crystal & symmetry & case & experimental value & theory & remark & result \\
\hline
stishovite (SiO2) & P4_2/mnm & - & volume 7.75 Å³/atom (diffraction) & DFT-r2SCAN & - & volume 8 Å³/atom \\
Si4Ge3C & P-43m & substitutional boron impurity at the silicon site, 1 of 16 replaced & - & DFT-PBE & - & substitution energy 0.8 eV \\
monoclinic LiYO2 & P2_1/c & (010) facet, 9.1 Å thick layer & - & DFT-PBE & - & electron affinity 1.6 eV \\
ordered Sn0.5Ge0.5O2 & Cmmm & (010) facet, 9.8 Å thick layer & - & DFT-PBEsol & - & mean distance to the nearest neighbour 1.934 Å; distance between the film's outermost nuclei 9.020 Å; shortest distance between two atoms 1.846 Å \\
rock-salt RbI & Fm-3m & neutral missing rubidium atom, supercell size: 32 atoms & - & DFT-PBE & - & net spin moment of the cell 0.963 μB; largest spin moment on one atom 0.068 μB \\
MoGeSi & I4mm & (110) facet, 11.6 Å thick layer & - & DFT-PBE & - & work function 4.2 eV \\
ordered W0.5Mo0.5Se2 & P-6m2 & substitutional tantalum impurity at the molybdenum site, 1 of 4 replaced & W0.5Mo0.5Se2 (monolayer, P63/mmc): optical gap 1.63 eV (monolayer, 12 K, photoluminescence) & rev-vdW-DF2 & - & calculated widest gap near the Fermi level 0.766 eV; calculated gap between filled and empty levels 0.000 eV \\
ordered Sn0.5Ge2.5N4 & R-3m & substitutional oxygen impurity at the nitrogen site (next to 4 Ge), 1 of 16 replaced & - & SevenNet-l3i5 (machine-learned potential) & - & substitution energy -1.9 eV \\
Si2GeO6 & C2 & - & - & DFT (LDA) & - & calculated band gap 5.2 eV \\
Sb2As2Se3Te3 & Cm & I substituting for Se (site 1 of 3), 1 in 9 & - & PBE+D3(BJ) & - & lattice constant a 7.056 Å; lattice constant b 4.098 Å; lattice constant c 18.88 Å; mean distance from the doped site to its 6 nearest neighbours 3.116 Å; change in volume per atom 1.572 % \\
L10 NiFe & - & (110) facet, 5.2 Å thick layer & - & DFT-PBEsol & - & work function 4.8 eV \\
TiSi3O8 & Immm & substitutional arsenic impurity at the oxygen site (site 2 of 3), 1 of 24 replaced & - & r²SCAN+rVV10 & doubtful: it includes the strain energy of another functional's geometry & substitution energy 10.2 eV \\